| Compound | Symmetry | Case | Functional | Remark | Calculated band gap [eV] | measured |
|---|---|---|---|---|---|---|
| rhombohedral GaAlO3 | R-3 | +0.75% biaxial strain parallel to (0001) | HSE06@PBE | - | 5.31 | GaAlO3 (alloy, R-3c): band gap = 6.45 eV (film, XPS energy-loss onset) |
| CuBS2 | I-42d | - | PBEsol | - | 1.67 | band gap = 3.61 eV (powder, UV-Vis diffuse reflectance) |
| trigonal Mg2PbZn3Te6 | P3m1 | at the lattice parameters of Mg2HgZn3Te6 | HSE06@PBE | - | 1.59 | - |
| bcc Fe | Im-3m | - | LDA | - | 0.00 | band gap = 0 eV (a metal, no gap) |
| Ga3PAsSb | P3m1 | - | PBEsol | - | 0.00 | - |
| trigonal MgPbSe2 | P3m1 | - | revPBE | - | 1.20 | - |
| Mo2SSe3 | P3m1 | - | GW (G₀W₀@PBE) | - | 0.95 | - |
| In2SbBi | R3m | -1.6% biaxial strain in the (0001) plane | PBE+D3(BJ) | - | 0.00 | - |
| In2AlP2As | P3m1 | - | HSE06 | - | 1.39 | - |
| orthorhombic NbWMo2Se8 | Pmm2 | +1.5% biaxial strain parallel to (010) | PBE+D3(BJ) | - | 0.00 | - |
| anticotunnite Na2S | - | - | HSE06@PBE | - | 3.22 | - |
| trigonal ordered WSe0.5Te1.5 | P3m1 | +3.6% biaxial strain parallel to (0001) | HSEsol | - | 0.57 | - |
| cubic RuSe2 | Pa-3 | - | GW (G₀W₀@PBE) | doubtful: the gap is so narrow that the bands may be crossed or inverted | 0.04 | band gap = 0.76 eV (single crystal, optical absorption) |
| ReO3-type WO3 | - | - | PBE | - | 0.63 | WO3 (P21/c): band gap = 2.7 eV (n-type) |
| LaTiTaO6 | P312 | - | RPBE | - | 3.49 | - |
| monoclinic BiSbSe3 | Cm | - | PBE+D3(BJ) | doubtful: the gap is so narrow that the bands may be crossed or inverted | 0.14 | - |